Calculated properties

* L10 PdNi(110) slab, film 9.4 angstroms in thickness: DFT-r2SCAN electron work function 4.89 eV
* Sr4AlTaO8 [C2/m, monoclinic], N-on-O substitution (next to 1 Ta), N doping level: 6.25%: DFT-r2SCAN net spin magnetisation per cell 1 Bohr magnetons, largest atomic spin magnetic moment 0.618 Bohr magnetons
* MgSc2Ga2(100) slab [P4/mbm, tetragonal], film 3.6 angstroms in thickness: DFT-r2SCAN average nearest-neighbour interatomic distance 2.766 Å, film thickness t from the outermost nuclear positions 2.079 Å, minimum interatomic distance 2.757 Å
* In2PAs [I-42d, tetragonal]: MACE-MPA-0 (machine-learned potential) cell volume per atom 28.0 A^3/atom
* K3TaNbSbO9 [Amm2, orthorhombic]: DFT-PBE (remark: doubtful: it includes the strain energy of another functional's geometry) E_f -2.16 eV atom⁻¹
* Mn2ZnAl(110) slab [P4/mmm, tetragonal], film 3.8 angstroms in thickness: DFT-PBEsol electron work function 4.45 eV
* Sc2Te3 (scandium sesquitelluride) [R-3m, rhombohedral], freestanding sheet, 1 layer thick: DFT-HSE06 theoretical energy band gap 1.11 eV
* LiAgTaNbTe6 [Cm, monoclinic]: DFT (LDA) density of electronic states g(E) within roughly 0.4 eV on either side of the Fermi level 0.253 states/eV per atom
* K2ReI6 (dipotassium hexaiodorhenate) [Fm-3m, cubic]: RPBE theoretical energy band gap 0.87 eV
* wurtzite aluminum monophosphide(10-10) slab [P6_3mc, hexagonal], film 16.7 angstroms in thickness: AM05 electron affinity 3.78 eV
* MoGeSi [I4mm, tetragonal]: DFT-PBEsol length of lattice vector a 3.242 Å, c 8.000 Å, ρ_calc 7.767 g/cc, average nearest-neighbour interatomic distance 2.614 Å, minimum interatomic distance 2.612 Å
* Ga (elemental gallium) [R-3m, rhombohedral], (0001) slab, film 6.1 angstroms in thickness: rev-vdW-DF2 (remark: doubtful) electron work function 4.12 eV [experiment: Ga (Cmce): work function = 4.2 eV (metallic)]
* SbSeI [Pnma], neutral I interstitial, 24-atom cell, from the pure elements: DFT (LDA) (remark: doubtful: it includes the strain energy of another functional's geometry) E_form 1.44 eV
* Ba2GaTaO6 [P4/mmm], neutral H interstitial, 30-atom cell, from the pure elements: DFT-r2SCAN E_form 1.23 eV
* WO2, (100) film, about 10 Å thick, with Se for the outermost O: DFT-PBEsol density of electronic states g(E) within roughly 0.2 eV on either side of the Fermi level 0.499 states/eV per atom
* β-Sn [I41/amd], (101) surface, 5.7 Å film: DFT (LDA) electron work function 4.17 eV [experiment: Sn (I41/amd): work function = 4.43 eV (contact potential difference)]
* Pb4SnTe5 [C2/m, monoclinic], neutral Pb vacancy (site 2 of 2), 30-atom supercell, referenced to the pure elements: rSCAN (remark: doubtful: it includes the strain energy of another functional's geometry) E_form 1.24 eV
* Hf2ZrSe3Te3 [Cm, monoclinic], As-on-Te substitution (next to 3 Hf), As doping level: 16.7%: PBE+D3(BJ) (remark: doubtful: the average over energy may be far from the value at the Fermi level itself, and can even change the other way) density of electronic states g(E) within roughly 0.4 eV on either side of the Fermi level 0.257 states/eV per atom
* AuAlTe2(11-20) slab [P3m1, trigonal], film 6.6 angstroms in thickness: DFT-PBEsol E_surf 0.11 J/m2
* ScInSi2O7 [C2, monoclinic], neutral O vacancy (site 2 of 4), 33-atom supercell, referenced to the pure elements: DFT-r2SCAN E_form 5.40 eV
* OsS2 (osmium(IV) sulfide) [Pnnm, orthorhombic]: DFT-r2SCAN cell volume per atom 15.6 A^3/atom [experiment: OsS2 (Pa-3): volume = 14.79 Å³/atom (diffraction)]
* quartz-type germanium(IV) oxide(0001) slab, film 9.5 angstroms in thickness: HSE06@PBE valence band maximum below the vacuum level 9.61 eV
* RuCuAl2(110) slab [Cmme, orthorhombic], film 6.5 angstroms in thickness: DFT-PBE electron work function 4.66 eV
* GaAl4P4As [R3m, rhombohedral]: DFT-r2SCAN average electron effective mass 0.33 mₑ
* GeSi2N4 [Pm, monoclinic], neutral Si-on-Ge antisite defect (site 2 of 2), 28 atoms per supercell: HSE06@PBE theoretical maximum gap around the Fermi energy 5.313 eV, theoretical electronic gap between occupied and empty levels 5.313 eV
* Ta3Nb3C5N [C2, monoclinic]: DFT-PBE cell volume per atom 12.1 A^3/atom
* titanium(IV) oxide-B(001) slab, film 19.0 angstroms in thickness: DFT (LDA) (remark: doubtful: it includes the strain energy of another functional's geometry) E_surf 0.89 J/m2 [experiment: TiO2 (rutile, P42/mnm): mean surface energy = 2.2 J/m² (anhydrous surface)]
* CrFeBr6 [R3, rhombohedral]: rev-vdW-DF2 (remark: not the ground state) cell volume per atom 26.7 A^3/atom
* EuCd2As2 [P-3m1, trigonal]: DFT-PBE largest atomic spin magnetic moment 6.599 Bohr magnetons
* InGaSSe [R3m, rhombohedral], freestanding sheet, 1 layer thick: PBE0@PBE electron affinity 3.87 eV
* SnO (tin(II) oxide) [Pnma, orthorhombic], freestanding sheet, layer count 2: DFT (LDA) electron affinity 3.36 eV [experiment: SnO (P4/nmm): electron affinity = 3.8 eV (printed film about 4 nm thick, UPS)]
* K2BiSbO6 [P4/mmm, tetragonal]: DFT-PBEsol (remark: doubtful) density of electronic states g(E) within roughly 0.4 eV on either side of the Fermi level 0.270 states/eV per atom